| formula | symmetry | case | theory | remark | result | experiment |
|---|---|---|---|---|---|---|
| rhombohedral SnPb₄CGe₄ | No. 160 | - | DFT-r2SCAN | - | D(E) averaged from about 0.2 eV below to about 0.2 eV above E_F 0.192 states/eV per atom | - |
| orthorhombic ordered Hf₁.₅Zr₀.₅N | No. 38 | - | DFT-PBEsol | - | cell length a 3.235 Å; unit cell dimension b 7.473 Å; c lattice constant 7.544 Å; crystal density 11.92 g/cc; ⟨d_NN⟩ 2.217 Å; min. Hf–1NN distance 2.210 Å | - |
| trigonal ordered Na₀.₅Li₀.₅S | No. 164 | - | PBEsol+D3(BJ) | - | V/N 17.9 Å3/atom | - |
| monoclinic LiV₂O₂F₃ | No. 9 | - | PBE+U | - | cell length a 10.67 Å; unit cell dimension b 5.143 Å; c lattice constant 7.145 Å; lattice parameter β (conventional cell) 110.8 degrees | - |
| cubic HgI (mercury iodide) | No. 221 | - | DFT (LDA) | - | V/N 26.9 Å3/atom | HgI (I4/mmm): volume = 34.92 Å³/atom (150 K, diffraction) |
| rhombohedral ordered Al₁.₅Ga₀.₅O₃ | No. 146 | at a pressure of 12 GPa | GW (G0W0@PBE) | - | calculated minimum direct band gap 8.024 eV | Al1.5Ga0.5O3 (alloy, R-3c): band gap = 7.88 eV (film, XPS energy-loss onset) |
| wurtzite GaP | No. 186 | +0.5% [112̄0] uniaxial strain | GW (G0W0@PBE) | - | calculated energy gap 2.04 eV | GaP (P63mc): band gap = 2.19 eV (nanostructure, film, 10 K, photoluminescence excitation) |
| rhombohedral Li₂Cl₃ (lithium chloride) | No. 167 | - | DFT (LDA) | - | crystal density 2.305 g/cc; ⟨d_NN⟩ 2.371 Å; cell length a 6.296 Å; c lattice constant 15.14 Å; average of the 6 shortest interatomic distances from the Li site 2.445 Å | - |
| Be2Cd2SeTe3 | C2 | - | DFT-PBE | - | calculated minimum direct band gap 1.659 eV | - |
| trigonal RuCo₂Si₆ (ruthenium cobalt silicide) | No. 164 | at a pressure of 10 GPa | PET-OMat-S (machine-learned potential) | - | V/N 12.9 Å3/atom | - |
| HfPtTe4 | P2/m | - | rev-vdW-DF2 | - | V/N 28.3 Å3/atom | - |
| hexagonal CrN (chromium nitride) | No. 187 | - | DFT-PBE | without LO-TO splitting | ω_max(Γ) 575 cm-1 | CrN (Fm-3m): highest zone-centre phonon = 403 cm⁻¹ (film, 300 K, far-infrared ellipsometry) |
| Al4PAs3 | Pmm2 | +3% biaxial strain in the (001) plane, other dimensions held | DFT-PBEsol | doubtful | orientationally averaged electronic relative permittivity ε_r,∞ 9.591; orientationally averaged refractive index in the long-wavelength limit 3.097 | - |
| MnBr2 | - | sheet, on the lattice of FeBr2 | revPBE | - | calculated energy gap 1.16 eV | - |
| NaCl-type RbH | - | - | DFT-PBEsol | - | conduction-band effective mass 0.46 m0 | - |
| rutile WO₂ | - | - | DFT-PBE | doubtful: it includes the strain energy of another functional's geometry | enthalpy of formation -1.85 eV per atom | WO2 (P21/c): formation enthalpy = -589.5 kJ/mol (298.15 K) |
| monoclinic CaHfCd₄Sb₄ (calcium hafnium cadmium antimonide) | No. 10 | - | DFT-PBE | doubtful: it includes the strain energy of another functional's geometry | enthalpy of formation -0.18 eV per atom | - |
| TiPtSe₂Te₂ | - | 2D sheet, uniaxial Δa/a_0 = +4% at fixed transverse dimensions, with a the shortest lattice vector | DFT-r2SCAN | - | ⟨d_NN⟩ 2.591 Å; thickness excluding van der Waals radii 3.355 Å; min. Ti–1NN distance 2.526 Å; longest Ti bond length in the first coordination shell 3.394 Å | - |
| tetragonal ZnGaAlSe₄ (zinc gallium aluminum selenide) | No. 82 | at a pressure of 1 GPa | DFT-PBEsol | - | static k value 10.1 | - |
| monoclinic InGa₅P₆ (indium gallium phosphide) | No. 8 | - | DFT-PBEsol | - | conduction-band effective mass 0.17 m0 | - |
| trigonal ordered MgS₀.₅Te₀.₅ | No. 156 | ε_biax = -1.2% in the (112̄0) plane | DFT-PBE | - | calculated energy gap 1.48 eV | - |
| tetragonal ScSi₂NbO₈ | No. 119 | ε_biax = -3.6% in the (110) plane | DFT-r2SCAN | - | V/N 10.1 Å3/atom | - |
| Sc5C3N | P63mc | - | PET-OMat-S (machine-learned potential) | - | elastic stiffness constant C44 59.28 GPa | - |
| SnCdSe₂ (tin cadmium selenide) | - | 2D sheet | WC | - | conduction-band effective mass 0.32 m0 | - |